First-principles data

AgAuAl (space group Fmm2) | SCAN | density of states N(E) averaged over approximately EF ± 0.4 eV: 0.230 states/eV per atom
chalcopyrite CuAlSe2, uniaxial strain ∥ [001]: +0.5% | DFT (r2SCAN) | volume: 21.6 Å3/atom; vs expt.: unstrained CuAlSe2 (I-42d): volume 21.54 Å³/atom (diffraction)
ZrTi3Bi2P2 (space group P3m1) | PET-MAD-S 1.6 (machine-learned potential) | C44: 90.87 GPa | polycrystalline Poisson's ratio ν (Hill average): 0.245 | polycrystalline P-wave velocity: 5.016 km/s | isotropic aggregate VS: 2.915 km/s | Debye temperature ΘD from the average sound velocity: 357.8 K
C7H8S (space group P21) | HSE06+D3 | calculated smallest valence-to-conduction band gap at the same k-point: 4.816 eV | hole effective mass (harmonic mean over directions): 5.661 m0
C17H15NO4 (space group P1) | rVV10 (remark: doubtful: the cell isn't fully relaxed) | E_f: -0.19 eV per atom
Mg2Pb3S3Se2 (space group Imm2), at 6 gigapascals | hybrid DFT (HSE06) | volume: 22.2 Å3/atom
GaAlSTeSe (space group P1), -1% biaxial strain parallel to (100) | DFT (r2SCAN) | lattice parameter a: 6.905 Å | unit cell dimension b: 7.945 Å | unit-cell edge length c: 10.40 Å | theoretical density: 4.223 g/cc | mean nearest-neighbour (NN) spacing: 2.334 Å | shortest bond length from Ga to its first coordination sphere: 2.206 Å
Hf3WCo2Ge3 (space group Amm2) | AM05 (remark: doubtful: it includes the strain energy of another functional's geometry) | E_f: -0.62 eV per atom
ScZr2NbC4 (space group P2/m) | DFT-PBEsol | volume: 12.1 Å3/atom
Cd5ZnS3Se3 (space group P3m1) | DFT-PBEsol | electron effective mass: 0.09 m0
Ag5Au2 (space group I4/mmm) | EAM (force field) | volume: 17.0 Å3/atom
CH3F2NOS (space group P-1) | rVV10 | volume: 11.1 Å3/atom